Computed values

At the SCAN level, TiGeO4 in Cmmm shows a calculated VBM–CBM gap of 1.64 eV.
When PbZrO3 (Pbam) is measured, the bulk modulus is 102 GPa. According to MACE-MPA-0+D3(BJ) (machine-learned potential), cubic lead zirconate in Pm-3m has a K0 of 167 GPa.
According to GGA-PBEsol, LaIrP in I4_1md (ε_biax = -2.25% in the (110) plane, all other strains zero) has a lowest q = 0 optical phonon frequency ν_opt (minus sign if imaginary) of 85.36 cm^-1.
Experimentally, RuAl2 (Fddd) at ambient pressure has a band gap of 0.3 eV (polycrystal, 95% dense, Arrhenius fit of resistivity above 500 K). At the PW91 level, RuAl2 in I4/mmm (at 12 GPa) shows a calculated VBM–CBM gap of 0.00 eV.
According to PET-OMat-S (machine-learned potential), ordered Ta0.5Nb0.5P in Imm2 (+1.5% shear, axes [010] and [100]) has a strain energy Es of 2.131 meV per atom and a shearing stress of 2.750 GPa.
At the LDA level, Pt2Sn in P6_3/mmc (at p = 20 GPa) shows a DOS near EF (about ±0.2 eV) of 0.381 states/eV per atom.
According to LAK, molybdenum mononitride in P6_3/mmc (remark: doubtful: the average over energy may be far from the value at the Fermi level itself, and can even change the other way) has a DOS near EF (about ±0.2 eV) of 0.355 states/eV per atom.
At the PBE+D3(BJ) level, ZrRe2O8 in P-3m1 (on the lattice of ZrMo2O8) shows a DOS near EF (about ±0.4 eV) of 0.415 states/eV per atom.
At the GGA-PBEsol level, Co3NiSi4 in R3 (in the Co3PdSi4 lattice) shows a DOS near EF (about ±0.2 eV) of 0.416 states/eV per atom.
When unstrained Te (P3221) is measured, the highest zone-centre phonon is 141 cm⁻¹ (Raman at room temperature). According to PBE+D3, trigonal tellurium (+4.5% shear, axes [1-100] and [0001]) (remark: without LO-TO splitting) has a highest optical phonon frequency at Γ of 132 cm^-1.
At the PET-OMAD-S (machine-learned potential) level, Be5Sc in P6/mmm shows a K0 of 102 GPa.
According to PET-OMat-S (machine-learned potential), La2Pd4Ga3Al3 in P6/mmm has a lowest q = 0 optical phonon frequency ν_opt (minus sign if imaginary) of 53.10 cm^-1.
At the PET-OMat-S (machine-learned potential) level, Li2SnWSe6 in R3 (remark: without LO-TO splitting) shows a highest optical phonon frequency at Γ of 278 cm^-1.
According to MACE-MPA-0 (machine-learned potential), TlAsGe2N4 in I-4 (remark: without LO-TO splitting) has a highest optical phonon frequency at Γ of 663 cm^-1.
According to r²SCAN, In6As5Sb in P3m1 (ε_biax = -4.5% in the (11-20) plane, all other strains zero) has a calculated VBM–CBM gap of 0.00 eV.
According to GGA-PBEsol, NaCuH2S2 in C2 has a lowest q = 0 optical phonon frequency ν_opt (minus sign if imaginary) of 76.07 cm^-1 and an ε∞ (isotropic average) of 3.686.